DFT results

Formula	Symmetry	experiment	Theory	Remark	Theoretical band gap [eV]
CsScInF<sub>7</sub>	Pmma	-	HSE06	-	6.60
Er<sub>4</sub>Cu(C<sub>2</sub>O<sub>4</sub>)<sub>2</sub>(HPO<sub>3</sub>)<sub>4</sub>(OH)·7H<sub>2</sub>O	P1	-	r2SCANh	4f levels left out	3.19
PaPt<sub>2</sub>In	Fm-3m	-	r²SCAN	-	0.00
BaMg2(SO4)3	R-3c	-	HSE06	-	7.26
zircon-type ScPO<sub>4</sub>	-	optical gap 7.0 eV (single crystal, excitonic)	an optimally tuned hybrid	-	8.17
NaLaO<sub>2</sub>	I4<sub>1</sub>/amd	-	r²SCAN	-	3.75
Lu<sub>2</sub>O<sub>2</sub>(SO<sub>4</sub>)	I-42m	-	HSE06	-	6.97
SnWO<sub>4</sub>	P2<sub>1</sub>3	band gap 2.7 eV (β, approximate)	PBE0	-	5.70